With HSEsol, we obtain for Sn₃ZrS₈ (R3̄m, No. 166) a calculated band gap of 1.4 eV.
With GLLB-SC, we obtain for ZrPbO₃ (P4mm, No. 99) a calculated band gap of 4.2 eV.
With GLLB-SC, we obtain for hexagonal diamond Si (P63/mmc) a calculated band gap of 0.8 eV. As measured, it has an optical gap of 1.2 eV (4H, single crystal).
With GFN1-xTB (tight binding), we obtain for HfTi3O8 (Cmmm) (-0.5% biaxial strain in the (001) plane) a calculated band gap of 1.5 eV.
With HSE06@PBE, we obtain for Sr₄As₂O (I4/mmm, No. 139) ([110] axis strained uniaxially by -1.5%) a calculated band gap of 1.9 eV.
Calculations on LiK₅Se₃ (P6̄2m, No. 189) with HSE06 yield a calculated band gap of 2.3 eV.
Calculations on NbTaLuLaO₈ (P2, No. 3) with PBEsol yield a calculated band gap of 3.5 eV.
With GW (G0W0@PBE), we obtain for MgO (Fm3̄m, No. 225) (biaxially strained by +2.4% in the (001) plane) a calculated band gap of 6.8 eV. Experimentally, unstrained MgO (Fm-3m) has a band gap of 7.8 eV.
With HSE06@PBE, we obtain for HfSSe (C2/m, No. 12) a calculated band gap of 1.4 eV.
Calculations on a 2D form of Mo₂S₃Se (ε_biax = +1% in plane) with HSE06 yield a calculated band gap of 2.0 eV.
Calculations on Sn₃CdO₄ (Pmm2, No. 25) (external pressure of 6 GPa) with r²SCAN+rVV10 yield a calculated band gap of 0.0 eV.
Calculations on SnSSe (P3m1, No. 156) with PBEsol+D3 yield a calculated band gap of 0.3 eV. When SnSSe (alloy, P-3m1) is measured, the band gap is 1.59 eV (nanostructure, diffuse reflectance).
With GW (G0W0@PBE), we obtain for GaBN₂ (R3m, No. 160) a calculated band gap of 4.1 eV.
With HSE06@PBE, we obtain for α-LiBO₂ (uniaxially strained by -2.25% along [001], zero transverse strain) a calculated band gap of 7.6 eV. In the lab, unstrained LiBO2 (P21/c) shows an optical gap of 7.56 eV (vacuum-UV transmission cutoff).
Calculations on Mg5AgAuZn5 (Pm) with PBE yield a calculated band gap of 0.0 eV.
Calculations on Ge₂InSbTe₅ (Cm, No. 8) with rSCAN yield a calculated band gap of 0.2 eV.